First-principles data

## trigonal Ir2Ni (P-3m1), +1.5% biaxial strain in the (11-20) plane, other dimensions held
HSE12s results
near-Fermi-level density of states (DOS, window half-width ≈ 0.2 eV): 0.698 states/eV per atom
mean magnitude of the group velocity on the Fermi surface: 6.330 10⁵ m/s
E_strain: 14.31 meV atom⁻¹
⟨σ∥⟩ (tension positive): 11.32 GPa

## Ni3P2 (P-4m2), on the lattice of Rh3P2
r2SCAN+rVV10 results
near-Fermi-level density of states (DOS, window half-width ≈ 0.2 eV): 0.725 states/eV per atom

## monoclinic Ni6Ga2Cd (C2/m)
HSEsol results
near-Fermi-level density of states (DOS, window half-width ≈ 0.2 eV): 0.443 states/eV per atom

## rhombohedral strontium manganite (SrMnO3) (R-3c), spins ferromagnetic
LDA results
near-Fermi-level density of states (DOS, window half-width ≈ 0.2 eV): 0.290 states/eV per atom
electron spin polarization in an energy window around EF: 81.24 %
largest atomic spin magnetic moment: 2.537 μ_B
expt.: SrMnO3 (Pm-3m): ordered moment 2.6 μB (for Mn, 77 K, neutron diffraction)

## MgGa6Al (P4/mmm), at 10 GPa
MS2 results
near-Fermi-level density of states (DOS, window half-width ≈ 0.2 eV): 0.341 states/eV per atom

## rhombohedral Nb3Ru4Al (R-3m)
PBEsol results
remark: doubtful: the average over energy may be far from the value at the Fermi level itself, and can even change the other way
near-Fermi-level density of states (DOS, window half-width ≈ 0.2 eV): 0.910 states/eV per atom

## tetragonal PbSnO2Br2 (P4mm)
rev-vdW-DF2 results
near-Fermi-level density of states (DOS, window half-width ≈ 0.2 eV): 0.512 states/eV per atom

## L12 PtCo3
PBEsol results
near-Fermi-level density of states (DOS, window half-width ≈ 0.2 eV): 1.212 states/eV per atom
electron spin polarization in an energy window around EF: -65.23 %
largest atomic spin magnetic moment: 1.728 μ_B
magnetocrystalline anisotropy energy E_MCA (positive favors an easy axis): 0.000 meV atom⁻¹
K_MCA (> 0 for an easy axis): 0.000 MJ/m³
μ_orb of the most magnetic element: 0.072 μ_B
expt.: PtCo3 (hcp, P63/mmc): magnetic anisotropy constant 2 MJ/m³ (uniaxial Ku, rounded to one digit)

## orthorhombic Pb2BeZnSe4 (Pmmm)
HSE06 results
near-Fermi-level density of states (DOS, window half-width ≈ 0.2 eV): 0.168 states/eV per atom

## Ti3PtAu2 (P4/mmm)
r2SCAN+SOC results
near-Fermi-level density of states (DOS, window half-width ≈ 0.2 eV): 1.075 states/eV per atom
largest atomic spin magnetic moment: 0.912 μ_B
magnitude of the largest atomic orbital magnetic moment: 0.031 μ_B

## trigonal ZrTa6Nb2 (P-3m1)
PBEsol results
near-Fermi-level density of states (DOS, window half-width ≈ 0.2 eV): 1.386 states/eV per atom

## hexagonal MnGa2Al6 (P-62m), -1% uniaxial strain along [0001]
LDA results
near-Fermi-level density of states (DOS, window half-width ≈ 0.2 eV): 0.304 states/eV per atom

## PtCo3Al4 (P4/mmm)
SCAN results
near-Fermi-level density of states (DOS, window half-width ≈ 0.2 eV): 0.291 states/eV per atom

## Y3PtCd2 (P-3m1)
WC results
near-Fermi-level density of states (DOS, window half-width ≈ 0.2 eV): 0.623 states/eV per atom

## Ni2CuGa (P4/mmm), on the lattice of Ni2CuSn
HSE06 results
near-Fermi-level density of states (DOS, window half-width ≈ 0.2 eV): 0.248 states/eV per atom
largest atomic spin magnetic moment: 0.000 μ_B

## hexagonal Sc4ZnC2Pb (P-6m2)
PBEsol results
near-Fermi-level density of states (DOS, window half-width ≈ 0.2 eV): 0.760 states/eV per atom
modulus of rigidity (Hill average): 41.78 GPa
Hill-averaged Young's modulus: 107.9 GPa
c11: 180.0 GPa
c12: 58.35 GPa
c13: 46.64 GPa